First-principles data

Q: What does HSE06@PBE give for ordered Cd0.5Zn0.5Se (R3m)?
A: The calculated bandgap is 1.62 eV.
Measurements on Cd0.5Zn0.5Se (alloy, F-43m) find a band gap of 2.1 eV (experimental value quoted from Adachi's 2009 compilation).

Task: estimate the HSE06@PBE result for KMgHBr2 (Pmmm) (at the lattice parameters of RbMgHBr2).
Answer: calculated bandgap 5.11 eV

Q: What does LDA give for D022 MoAl3 (uniaxially strained by +1.6% along [110])?
A: The calculated bandgap is 0.00 eV.
In the lab, unstrained MoAl3 (phase not stated) shows a band gap of 0 eV (metallic, no gap).

Task: estimate the HSE06 result for 6H-SiC.
Answer: calculated bandgap 2.96 eV
In the lab, SiC (P63mc) shows a band gap of 2.86 eV (6H, 300 K).